DFT results

| crystal | symmetry | case | method | remark | result | experiment |
|---|---|---|---|---|---|---|
| TaW$_{3}$ | No. 71 | - | HISS | - | computed band gap 0.00 eV | - |
| Al$_{2}$AsIn$_{2}$N$_{3}$ | No. 25 | - | DFT (r2SCAN) | - | formation energy -0.51 eV/atom | - |
| CaHf$_{2}$N$_{4}$Sr | No. 99 | biaxially strained by -0.8% in the (001) plane | r2SCAN+D3(BJ) | - | energy relative to the unstrained cell 1.421 meV/atom; mean in-plane stress, positive in tension -1.786 GPa | - |
| GaGeSb | No. 164 | - | DFT (LDA) | - | formation energy -0.01 eV/atom | - |
| Hf2TiPt9 | P-3m1 | -2.25% biaxial strain in the (0001) plane | DFT (PBEsol) | - | density of states within about 0.4 eV of the Fermi level 0.431 states/eV per atom; energy relative to the unstrained cell 27.34 meV/atom; mean in-plane stress, positive in tension -13.25 GPa | - |
| Ba$_{2}$La$_{2}$O$_{2}$S$_{3}$ | No. 12 | lattice parameters set to Sr$_{2}$La$_{2}$O$_{2}$S$_{3}$ values | HISS | - | computed smallest direct gap 3.702 eV | - |
| F$_{3}$Na | No. 166 | - | DFT (r2SCAN) | - | electron effective mass 2.92 m_e | - |
| Cu$_{4}$Ge$_{2}$S$_{3}$Se$_{5}$Zn$_{2}$ | No. 1 | - | DFT (PBEsol) | - | elastic Debye temperature 299.6 K | - |
| cubic BAs | F-43m | - | GFN1-xTB (tight binding) | - | volume 13.1 Å³/atom | volume = 13.63 Å³/atom (diffraction) |
| GaNbO$_{4}$ | No. 12 | biaxially strained by +1.5% in the (001) plane, cell otherwise fixed | DFT (r2SCAN) | - | mean distance to the nearest neighbour 1.898 Å; shortest distance from O to its first shell of neighbours 1.800 Å; longest distance from O to its first shell of neighbours 2.202 Å | - |
| FeNi$_{3}$ | No. 139 | lattice parameters set to FePd$_{3}$ values | SevenNet-l3i5 (machine-learned potential) | without LO-TO splitting | highest zone-center phonon 98 cm-1 | - |
| Ca2MgSnN | P4/mmm | - | MACE-MPA-0 (machine-learned potential) | - | shear modulus (Hill average) 34.45 GPa; Young's modulus (Hill average) 84.10 GPa; elastic constant C11 85.84 GPa; elastic constant C12 17.38 GPa; elastic constant C13 38.40 GPa; elastic constant C33 100.0 GPa | - |
| WC-type MoP | - | - | DFT (r2SCAN) | - | elastic constant C33 513.5 GPa; elastic constant C44 173.9 GPa; Poisson's ratio (Hill average) 0.239; longitudinal speed of sound in a polycrystal 7.613 km/s; transverse speed of sound in a polycrystal 4.460 km/s; elastic Debye temperature 604.7 K | Debye temperature = 573 K (hexagonal WC-type, single crystal, calorimetric, specific heat) |
| CuGeSiTi | No. 129 | - | HSEsol | - | volume 13.9 Å³/atom | - |
| NbO$_{4}$Tl$_{3}$ | No. 44 | at 4 GPa | DFT (r2SCAN) | - | longest distance from Tl to its first shell of neighbours 2.696 Å; change in volume -11.23 % | - |
| MoRu | P-6m2 | - | hybrid DFT (HSE06) | - | volume 14.2 Å³/atom | - |
| wurtzite-stannite CdCu$_{2}$S$_{4}$Si | - | uniaxial [010] strain of -0.75% | SevenNet-0 (machine-learned potential) | - | volume 19.5 Å³/atom | unstrained CdCu2S4Si (Pmn21): volume = 19.24 Å³/atom (diffraction) |
| chalcopyrite Ga$_{0.5}$Al$_{0.5}$P | - | - | B1WC | - | volume 20.1 Å³/atom | - |
| Pd$_{3}$Zn | No. 139 | - | DFT (PBEsol) | - | volume 14.2 Å³/atom | - |
| Mn2Ga2Ge | P-3m1 | - | AM05 | - | volume 14.3 Å³/atom | - |
| KZnP | P4/nmm | - | DFT (PBEsol) | without LO-TO splitting | highest zone-center phonon 278 cm-1 | - |
| Nb2AlC MAX phase | P63/mmc | - | AM05 | - | volume 14.3 Å³/atom | - |
| As$_{3}$SbSn$_{4}$Sr$_{2}$ | No. 8 | - | hybrid DFT (HSE06) | - | computed band gap 0.15 eV | - |
| ordered Ba$_{0.5}$Ca$_{0.5}$N$_{6}$ | No. 6 | - | hybrid DFT (HSE06) | - | mean distance from Ba to its 9 nearest neighbours 2.902 Å; mean distance from Ca to its 9 nearest neighbours 2.741 Å | - |